## Pt5Ag6 [Cm, No. 8], neutral Pt vacancy (next to 7 Ag and 5 Pt), supercell of 33 atoms
r²SCAN results
mean outward shift of the defect site's first shell of neighbours: -0.033 Å
largest shift of a host atom: 0.122 Å

## CBiO3 [R-3m, No. 166]
HISS results
calculated band gap: 2.93 eV

## Sc3AsTe2(010) slab [C2/c, No. 15], 18.0 Å thick layer
GGA-PBEsol results
density of states within about 0.2 eV of the Fermi level: 0.671 states/eV per atom

## RhCo4Pt3 [C2/m, No. 12]
GGA-PBEsol results
density of states within about 0.2 eV of the Fermi level: 0.973 states/eV per atom
spin polarisation near the Fermi level: -38.64 %
shear modulus (Hill average): 112.6 GPa
Young's modulus (Hill average): 294.4 GPa
largest spin moment on one atom: 1.878 μB
Poisson's ratio (Hill average): 0.307

## Ba3CaRu4O12 [Amm2, No. 38]
SevenNet-0 (machine-learned potential) results
bulk modulus: 144 GPa

## La2Pd6B [R-3m], (0001) surface, 20.5 Å film
GGA-PBEsol results
calculated band gap: 0.00 eV

## In3AlN4 [R-3m], (11-20) surface, 8.0 Å film
HSE results
ionization energy: 4.93 eV

## La2YPt4Ga3 [C222, No. 21], neutral Ga antisite on the Pt site (site 3 of 3), supercell of 30 atoms
rev-vdW-DF2 results
density of states within about 0.4 eV of the Fermi level: 0.623 states/eV per atom

## Ge3Si2C [I-4m2, No. 119]
MACE-MPA-0 (machine-learned potential) results
shear modulus (Hill average): 39.47 GPa
Young's modulus (Hill average): 104.5 GPa
elastic constant C11: 137.2 GPa
elastic constant C12: 55.71 GPa
elastic constant C13: 91.98 GPa
elastic constant C33: 162.8 GPa

## MgIn2Po4(101) slab [I-42m, No. 121], 11.4 Å thick layer
r2SCAN+D3(BJ)-ATM results
remark: doubtful: it includes the strain energy of another functional's geometry
surface energy: 0.41 J/m2

## Cs2K2ZnSb2 [R-3m], neutral Zn vacancy, 28-atom cell, from the pure elements
vdW-DF-C09 results
remark: doubtful: it includes the strain energy of another functional's geometry
formation energy: 0.67 eV

## Na3HgF6 [R3, No. 146], neutral Na vacancy (site 1 of 3), relative to the pure elements, supercell of 30 atoms
r2SCAN-L results
remark: doubtful: it includes the strain energy of another functional's geometry
formation energy: 6.12 eV

## chalcopyrite copper aluminum sulfide, Pd replacing Al, 1/8 substitution
LDA results
remark: doubtful: the moment doesn't fit the electron count, so bands are partly filled on this k-mesh
net spin moment of the cell: 1.33 μB
largest spin moment on one atom: 0.355 μB

## Pt4Ni(110) slab [I4/m, No. 87], 4.3 Å thick layer
r²SCAN results
work function: 5.38 eV

## kagome potassium vanadium antimonide, As replacing Sb (3-fold site), 1/15 substitution
r²SCAN results
density of states within about 0.4 eV of the Fermi level: 0.557 states/eV per atom

## SrPtGa3(100) slab [Cmcm, No. 63], 12.6 Å thick layer
r2SCAN+SOC results
work function: 3.91 eV

## Bi4SnSiO10 [Cm, No. 8]
optB88-vdW results
remark: doubtful: it includes the strain energy of another functional's geometry
energy of mixing from Bi2SiO5 and Bi2SnO5 in the Cmc21 structure: 14.37 meV/atom

## Fe4Pt3Ni7 [P4/mmm, No. 123], Li replacing Ni (site 4 of 4), with 14.3% lithium
PBEsol+DMFT results
largest lasting moment of a d shell in the paramagnet: 2.464 μB
largest instantaneous moment of a d shell: 2.705 μB

## TaS5 [P2_1/m, No. 11], ultrathin sheet, 1 monolayer
HSE06+D3(BJ) results
remark: doubtful
work function: 4.92 eV

## CaZr2TeO8 [Cmmm, No. 65], P replacing O (next to 1 Ca, 1 O and 2 Zr), with 12.5% phosphorus
LDA (VWN) results
net spin moment of the cell: 1 μB
largest spin moment on one atom: 0.433 μB

## Ti3Pt2Zn [Pmma, No. 51]
r²SCAN results
remark: doubtful
largest spin moment on one atom: 0.597 μB

## ordered Cs0.5K1.5In3 [I4mm, No. 107]
LDA results
remark: doubtful: it includes the strain energy of another functional's geometry
formation energy: -0.18 eV/atom

## FrTl2F7 [Cmmm, No. 65], neutral F interstitial, supercell of 30 atoms
DD-r2SCANH results
calculated gap between filled and empty levels: 5.012 eV
net spin moment of the cell: 1 μB
largest spin moment on one atom: 0.745 μB

## La3CrAl3Ge2(10-10) slab [P-62m, No. 189], 18.6 Å thick layer
rMS-RPBEl results
calculated band gap: 0.00 eV

## WB2 (tungsten diboride) [R-3m, No. 166], (11-20) face, 4.5 Å thick layer
HSE results
calculated band gap: 0.00 eV
lab value: bulk WB2 (P63/mmc): band gap = 0 eV (metallic, no gap)

## BaGe7P12 [R-3, No. 148]
GGA-PBEsol results
formation energy: -0.19 eV/atom

## kotulskite (palladium monotelluride), Bi replacing Pd, with 6.25% bismuth
HSE results
density of states within about 0.4 eV of the Fermi level: 0.436 states/eV per atom

## Mn11Si5 [Pm-3m, No. 221], neutral Mn antisite on the Si site (site 3 of 3), supercell of 32 atoms
r²SCAN results
remark: doubtful
density of states within about 0.4 eV of the Fermi level: 0.579 states/eV per atom
spin polarisation near the Fermi level: 95.68 %
net spin moment of the cell: 5 μB
largest spin moment on one atom: 3.171 μB

## CaNbRh2(110) slab [P4/mmm, No. 123], 8.9 Å thick layer
rVV10 results
surface energy: 1.46 J/m2

## Ti5FeN6(010) slab [C2/m, No. 12], 13.4 Å thick layer
GGA-PBEsol results
remark: not the ground state
surface energy: 2.94 J/m2

## Nb2Rh3Zn [P4/mmm]
GGA-PBEsol results
volume: 14.7 Å³/atom

## AuGa2 [I4/mmm, No. 139], Zn replacing Ga, biaxial ε_∥ = -1% on (001), doping level 1/16
vdW-DF-C09 results
remark: doubtful: it includes the strain energy of another functional's geometry
substitution energy: 0.19 eV